r2SCAN meta-GGA predicts that bcc tantalum (-1% biaxial strain in the (001) plane) has a resistivity from phonons at 300 K (in the basal plane) of 13.89 μΩ cm, a resistivity from phonons at 300 K (along c) of 14.46 μΩ cm, an electron-phonon coupling constant λ of 1.016 and an electrons' mean free path at 300 K of 3.411 nm. Experimentally, unstrained Ta (Im-3m) has a resistivity of 13 μΩ cm (293 K) and an electron–phonon coupling constant of 0.69 (empirical, from tunnelling or Tc measurements). Experimentally, unstrained Ta (bcc, Im-3m) has a resistivity of 12.45 μΩ cm (298 K). DFT (PBEsol) gives B3N2As [I-4m2] (-2% uniaxial strain along [100]) a lowest optical phonon at the zone centre (negative if imaginary) of 253.2 cm⁻¹, a mean lattice thermal conductivity at 300 K of 124.6 W/(m K), a lattice thermal conductivity across the c axis at 300 K of 154.8 W/(m K) and a mean lattice thermal conductivity at 300 K with a single isotope of each element of 129.5 W/(m K). CHGNet 0.3.0 (machine-learned potential) predicts that zinc blende ZnS [F-43m] has a volume of 20.2 Å³/atom. In experiments on it, the volume is 19.09 Å³/atom (diffraction). DFT (PBEsol) predicts that tetragonal WRuN [P4/nmm] has a volume of 11.4 Å³/atom. DFT (PBEsol) predicts that D022 NbPd3 [I4/mmm] has a volume of 15.0 Å³/atom. Experiment gives it a volume of 15.01 Å³/atom (diffraction). DFT (PBEsol) predicts that cubic rhenium trioxide (-0.75% uniaxial strain along [110]) has a volume of 13.1 Å³/atom. As measured, unstrained ReO3 (Pm-3m) has a volume of 13.02 Å³/atom (diffraction). DFT (PBEsol) predicts that rutile SnO2 [P42/mnm] (-2% biaxial strain in the (001) plane) has a bulk modulus of 219 GPa. Experimentally, unstrained SnO2 (P42/mnm) has a bulk modulus of 203 GPa (polycrystal, 293 K, adiabatic). PBE0 gives KF [Fm-3m] (at 9 GPa) a calculated smallest direct gap of 10.25 eV. When KF (rocksalt, Fm-3m) at ambient pressure is measured, the band gap is 10.7 eV. DFT (PBEsol) gives beta-cristobalite silica [I-42d] (-1% biaxial strain in the (001) plane) a calculated smallest direct gap of 5.819 eV. As measured, unstrained SiO2 (P42/mnm) has an optical gap of 8.75 eV (single crystal, 290 K, optical absorption threshold). DFT (PBEsol) gives ScInN2 [P-4m2] (+2.4% uniaxial strain along [001], other dimensions held) a calculated band gap of 1.13 eV. GW (G0W0 from PBE) gives trigonal SiSn [P3m1] a calculated band gap of 0.81 eV. DFT (PBEsol) gives cubic AuGa2 [Fm-3m] an electron-phonon coupling constant λ of 0.520 and an electrons' mean free path at 300 K of 11.35 nm. Measurements on it find an electron–phonon coupling constant of 0.442 (fluorite, single crystal, by McMillan's formula, from measured Tc, assuming mu* = 0.1). RPBE predicts that B11 ZrAg [P4/nmm] (at 9 GPa) has a density of states within about 0.2 eV of the Fermi level of 0.548 states/eV per atom and a mean Fermi velocity of 5.068 10⁵ m/s. PET-OMAD-S (machine-learned potential) predicts that lithium fluoride (+1.5% uniaxial strain along [001]) has a volume of 8.1 Å³/atom. As measured, unstrained LiF (Fm-3m) has a volume of 8.17 Å³/atom (diffraction). EAM (force field) predicts that D022 titanium trialuminide [I4/mmm] (-0.75% biaxial strain in the (001) plane) (remark: doubtful: it relaxed to a cell whose proportions differ from the given one's by over 8%) has a lowest optical phonon at the zone centre (negative if imaginary) of 221.9 cm⁻¹. PET-OMAD-S (machine-learned potential) gives rock salt sodium bromide [Fm-3m] (at 1 GPa) (remark: without LO-TO splitting) a highest zone-center phonon frequency of 150 cm-1. Experiment gives NaBr (Fm-3m) a highest zone-centre phonon of 135 cm⁻¹ (film, far-infrared transmission). DFT (PBEsol) predicts that hexagonal TiAgPt2 [P-6m2] has a density of states within about 0.2 eV of the Fermi level of 0.800 states/eV per atom, a mean Fermi velocity of 4.459 10⁵ m/s, a shear modulus (Hill average) of 54.14 GPa, a Young's modulus (Hill average) of 147.9 GPa, an elastic constant C11 of 270.1 GPa and an elastic constant C12 of 142.4 GPa. DFT (PBEsol) predicts that trigonal NiGa2 [P-3m1] has a lowest optical phonon at the zone centre (negative if imaginary) of 82.76 cm⁻¹. HSE06@PBE gives BAlN2 [P3m1] a calculated smallest direct gap of 6.532 eV. DFT (PBEsol) predicts that trigonal ScYAlN3 [P3m1] has an elastic constant C33 of 428.8 GPa, an elastic constant C44 of 125.0 GPa, a Poisson's ratio (Hill average) of 0.248, a longitudinal speed of sound in a polycrystal of 8.571 km/s, a transverse speed of sound in a polycrystal of 4.961 km/s and an elastic Debye temperature of 731.7 K. DFT (PBEsol) predicts that tetragonal GaAl2P2Sb [I-4m2] has a formation energy of -0.30 eV/atom. DFT (PBE) predicts that diamond (carbon) has a volume of 5.7 Å³/atom. In experiments on it, the volume is 5.67 Å³/atom (323 K, diffraction). DFT (PBEsol) gives tetragonal Mg2ZnO3 [I4/mmm] (+0.75% biaxial strain in the (001) plane) a lattice constant a of 3.019 Å, a lattice constant c of 12.61 Å, a density of 4.682 g/cm³, a mean distance to the nearest neighbour of 2.096 Å, a shortest distance from O to its first shell of neighbours of 2.085 Å and a longest distance from O to its first shell of neighbours of 2.135 Å. PBEsol+D3(BJ) gives fluorite-type barium fluoride (at 5 GPa) a volume of 17.6 Å³/atom. In experiments on BaF2 (Fm-3m) at ambient pressure, the volume is 19.86 Å³/atom (diffraction).